Simulation summary

At the DFT-r2SCAN level, CaLaIr$_4$As$_4$ (space group P4/mmm, tetragonal) shows a density of states within about 0.2 eV of the Fermi level of 0.458 states/eV per atom.
At the vdW-DF2 level, RhFeNi$_2$O$_6$ (space group R3, rhombohedral) (ordering with R3 symmetry, 75% of pairs unlike) (remark: doubtful) shows a density of states within about 0.4 eV of the Fermi level of 0.668 states/eV per atom, a spin polarisation near the Fermi level of -16.96 % and a largest spin moment on one atom of 1.441 μB.
According to DFT-r2SCAN, RhAg3Pd2 (space group P4/mmm) has a magnetic moment of 0.2 μB/atom.
At the DFT-HSE06 level, Cs$_3$ClBr$_2$ (space group P$\bar{3}$m1, trigonal) shows a bulk modulus of 12 GPa.
At the BEEF-vdW level, LaCrO4 (space group I41/a) (on the lattice of LaMoO4) shows a density of states within about 0.4 eV of the Fermi level of 0.370 states/eV per atom, a spin polarisation near the Fermi level of 97.97 % and a largest spin moment on one atom of 0.926 μB.
According to WC, wurtzite MgSe (space group P6$_3$mc, hexagonal) (under uniaxial strain of -2.25% in the [11$\bar{2}$0] direction, other dimensions fixed) has an electron effective mass of 0.19 m_e.
At the DFT-r2SCAN level, NbCl5 (space group P63/mmc) (remark: doubtful) shows a hole mass (harmonic mean over directions) of 5.127 m_e.
According to DFT-r2SCAN, MnIrNiAl (space group Pmmm, orthorhombic) (remark: doubtful: it relaxed to a cell whose proportions differ from the given one's by over 8%) has a formation energy of -0.6 eV/atom.
At the DFT (LDA) level, Mg$_4$HgPbSe$_4$Te$_2$ (space group Cm, monoclinic) shows an electron effective mass of 0.20 m_e.
According to MACE-MPA-0 (machine-learned potential), Ni3AuSn2Sb (space group Cm) (+2% biaxial strain in the (001) plane) has a volume of 18 Å³/atom.
At the PBEsol+SOC level, Cs2LiMnH6 (space group P-3m1) (remark: doubtful: the smearing may have much effect on the result) shows a largest orbital moment on one atom, in size of 0.008 μB.
According to DFT-PBEsol, Nb$_2$O$_5$ (space group Pnma, orthorhombic) (remark: doubtful) has a hole mass (harmonic mean over directions) of 3.185 m_e.
According to DFT-HSE06, Li$_7$Ag$_2$ (space group P$\bar{3}$1m, trigonal) has an elastic constant C33 of 43.22 GPa, an elastic constant C44 of 7.03 GPa, a Poisson's ratio (Hill average) of 0.332, a longitudinal speed of sound in a polycrystal of 3.545 km/s, a transverse speed of sound in a polycrystal of 1.778 km/s and an elastic Debye temperature of 227.0 K.
According to PET-OMat-S (machine-learned potential), MoCrGaC (space group P$\bar{3}$m1, trigonal) has a formation energy of -0.1 eV/atom.
At the rev-vdW-DF2 level, BaAgP (space group P6$_3$/mmc, hexagonal) (remark: doubtful: it includes the strain energy of another functional's geometry) shows a formation energy of -0.8 eV/atom.
At the M11 level, La$_3$Y$_2$AlO$_9$ (space group P3m1, trigonal) shows a computed band gap of 9.7 eV.
According to DFT-HSE06, KCO$_2$H (space group Cmcm, orthorhombic) (+2% biaxial strain in (100), no Poisson relaxation) has an onset of strong absorption (10 per μm) of 7.302 eV, a reflectance at 589 nm of 3.583 %, a refractive index at 589 nm of 1.467, an extinction coefficient at 589 nm of 0.000, a refractive index at 193 nm of 1.658 and an extinction coefficient at 193 nm of 0.002.
According to DFT-r2SCAN, Mn4HgO5 (space group I4/m) (no spin) has a volume of 10 Å³/atom.
At the DFT-HSE06 level, GdSc$_2$ZnN (space group P4/mmm, tetragonal) shows a bulk modulus of 98 GPa.
According to DFT-r2SCAN, RbLiZnTe2 (space group I-4m2) (remark: without LO-TO splitting) has a highest zone-center phonon of 337 cm-1.
According to DFT-PBEsol, Y$_4$Au$_4$SiGe$_3$ (space group Cm, monoclinic) ((010) biaxial strain, ε = +1.2%) has a volume of 20 Å³/atom.
According to DFT-r2SCAN, 9R perovskite BaSiO$_3$ ((0001) biaxial strain, ε = -1.5%) has a volume of 12 Å³/atom.
At the QSGW level, PbZrO3 (space group Amm2) (+4.5% shear strain between [100] and [010]) shows a computed smallest direct gap of 4.625 eV.
At the DFT-PBEsol level, Ga$_2$Al$_4$As$_5$P (space group P3m1, trigonal) shows an electron effective mass of 0.10 m_e.
As measured, CsIO3 (R3m) has a band gap of 4.2 eV (powder). According to DFT-PBEsol, CsIO$_3$ (space group R3m, rhombohedral) (remark: doubtful: two programs disagree under PBEsol) has a computed band gap of 2.4 eV.
According to DFT-r2SCAN, VTaSiC3 (space group P3m1) (+1% uniaxial strain along [1-100]) has a lattice constant c of 8.133 Å, a density of 6.804 g/cm³, a mean distance to the nearest neighbour of 1.946 Å, a shortest distance from Si to its first shell of neighbours of 1.916 Å, a longest distance from Si to its first shell of neighbours of 1.941 Å and a mean transverse strain of -0.235 %.
At the OFR2 level, ScCrO4 (space group I41/amd) (spins ferromagnetic) (remark: doubtful: it includes the strain energy of another functional's geometry) shows a formation energy of -2.6 eV/atom.
Experimentally, unstrained BeS (F-43m) has a band gap of 5.5 eV. According to DFT-r2SCAN, zinc-blende BeS (+2% biaxial strain in (001), no Poisson relaxation) has a computed band gap of 3.5 eV.
At the vdW-DF-cx level, Ta4ReSe10 (space group Cm) (remark: doubtful: it includes the strain energy of another functional's geometry) shows a formation energy of -0.8 eV/atom.
At the SG4 level, YbAu3B2 (space group P6/mmm) shows a formation energy of 0.1 eV/atom.
At the DFT-r2SCAN level, MgSc$_2$O (space group R$\bar{3}$m, rhombohedral) shows an elastic Debye temperature of 475.2 K.
According to DFT-PBEsol, CsTcF6 (space group R-3m) (+1.5% biaxial strain in the (0001) plane) (remark: doubtful: the average over energy may be far from the value at the Fermi level itself, and can even change the other way) has a density of states within about 0.2 eV of the Fermi level of 1.950 states/eV per atom.